Computed values

According to HSE06, Mo₂BaO₄ in Imma, #74 has a largest spin moment on one atom of 2.320 μB.

At the SevenNet-l3i5 (machine-learned potential) level, palladium disulfide in Pnnm, #58 (+3.6% biaxial strain in the (100) plane) shows an energy relative to the unstrained cell of 18.02 meV/atom and a mean in-plane stress, positive in tension of 4.241 GPa.

According to HSE06, ordered Hf₀.₅Ti₀.₅O₂ in P4̄2₁m, #113 (-1.6% biaxial strain in the (001) plane) has a calculated band gap of 4.01 eV. Experiment gives Hf0.5Ti0.5O2 (orthorhombic, Pbcn) an optical gap of 3.42 eV (film, annealed, indirect allowed transition, XPS Hf:Ti 0.38:0.62, optical absorption).

At the PET-OMat-S (machine-learned potential) level, AlAgY in Pnma, #62 shows an energy of formation of -0.44 eV/atom.

At the r2SCAN level, ordered Hf₀.₅Ti₁.₅SiC₃ in P3m1, #156 (+2.4% uniaxial strain along [11-20]) (remark: doubtful) shows a mean electron mass of 0.82 m_e.

According to rev-vdW-DF2, monoclinic arsenic telluride (+3% uniaxial strain along [001], other dimensions held) has a calculated band gap of 0.32 eV. In experiments on unstrained As2Te3 (C2/m), the band gap is 0.43 eV.

At the PBEsol level, RuFe₂Cr in I4̄m2, #119 (remark: doubtful) shows an energy of formation of 0.07 eV/atom.

According to HSE06, calcium orthostannate in Pbam, #55 (+3% biaxial strain in the (100) plane, other dimensions held) has a calculated smallest direct gap of 4.190 eV and a mean in-plane stress, positive in tension of 8.297 GPa. In experiments on unstrained Ca2SnO4 (Pbam), the band gap is 5.05 eV.

At the PBEsol+D3(BJ) level, CH7Ga3O in P-1 (-3.6% biaxial strain in the (010) plane, other dimensions held) shows a calculated band gap of 2.47 eV.

At the HSE06 level, TiSnPtS6 in P3m1 (+1.6% biaxial strain in the (0001) plane, other dimensions held) shows a calculated smallest direct gap of 1.138 eV.

According to PBEsol, CaSeF6 in C2/m has a median energy of the optical transitions of 8.388 eV.

At the PBEsol level, Co2Fe2Ni3 in Cm (on the lattice of Co2Pd2Ni3) shows a calculated band gap of 0.00 eV.

At the r2SCAN+D3(BJ) level, C₂Cl₁₆Si₆ in P1̄, #2 (at 4.5 GPa) (remark: doubtful) shows a hole mass (harmonic mean over directions) of 2.417 m_e.

According to SOGGA, SnReMoS6 in P3m1 (remark: doubtful: it includes the strain energy of another functional's geometry) has an energy of formation of -0.36 eV/atom.

At the PBEsol level, GaAuS₂ in P4₂/m, #84 shows a mean electron mass of 0.99 m_e.

According to PET-OMAD-S (machine-learned potential), Al₅Ga₂P₄As₃ in R3m, #160 (+0.5% biaxial strain in the (10-10) plane) has a volume of 21.5 Å³/atom.

According to PET-MAD-S 1.6 (machine-learned potential), Y3AlO6 in R-3 (at 9 GPa) has an enthalpy relative to the R3 structure of -64.43 meV/atom.

At the MACE-MPA-0 (machine-learned potential) level, AuCu₃InDy in R3m, #160 shows an elastic constant C44 of 28.92 GPa, a Poisson's ratio (Hill average) of 0.355, a longitudinal speed of sound in a polycrystal of 3.624 km/s, a transverse speed of sound in a polycrystal of 1.720 km/s and an elastic Debye temperature of 224.0 K.

According to HSE06, Al₆N₂P₃As in P3m1, #156 (at 4 GPa) has a calculated band gap of 0.23 eV.

According to LDA, Nb₅BaO₈ in P4/m, #83 (+1.5% biaxial strain in the (001) plane) has a density of states within about 0.4 eV of the Fermi level of 0.206 states/eV per atom.

At the HSE12 level, CrSeBr in C2/m (spins up-up-down) shows a calculated band gap of 2.31 eV.

At the HSE06 level, Ta3Fe2Au in P4/mmm (remark: doubtful: a missing or small moment may come from starting with too little spin, or none) shows a volume of 15.1 Å³/atom.

According to HSE06, SrGe₂Se₃ in Immm, #71 has a volume of 25.3 Å³/atom.

At the HSE06 level, InCdRbI₄Br₂ in C2, #5 (+0.75% biaxial strain in the (001) plane) shows a longest distance from I to its first shell of neighbours of 3.013 Å and a strain normal to the (001) plane of -0.928 %.

At the HSE06 level, Zr2B3 in Cmcm (+2% uniaxial strain along [001], other dimensions held) shows a calculated band gap of 0.00 eV.

According to GAM, NiCr₈ in I4/mmm, #139 has a density of states within about 0.2 eV of the Fermi level of 1.285 states/eV per atom.

At the HISS level, MnCaBaO₄ in I4mm, #107 shows a net moment of 0.00 μB/atom.

According to PBEsol, Sn₂NiCu₄Ag in Pm, #6 has a density of states within about 0.2 eV of the Fermi level of 0.384 states/eV per atom.

According to PBEsol, Ni₂RhIr₇ in P3m1, #156 (+3% uniaxial strain along [0001]) has an energy relative to the unstrained cell of 14.56 meV/atom and a uniaxial stress, positive in tension of 11.51 GPa.

According to r2SCAN+D3(BJ), ZrSeTe in P3m1, #156 has a density of 5.838 g/cm³ and a mean distance to the nearest neighbour of 2.759 Å.

At the HSE06 level, Rb₂GeBr₂I₂ in I4/mmm, #139 (+2% biaxial strain in the (001) plane, other dimensions held) shows a mean distance to the nearest neighbour of 3.137 Å, a shortest distance from Ge to its first shell of neighbours of 2.823 Å and a longest distance from Ge to its first shell of neighbours of 3.002 Å.

At the PBEsol+SOC level, CrRuLaSi₂ in I4̄m2, #119 shows a calculated band gap of 0.00 eV.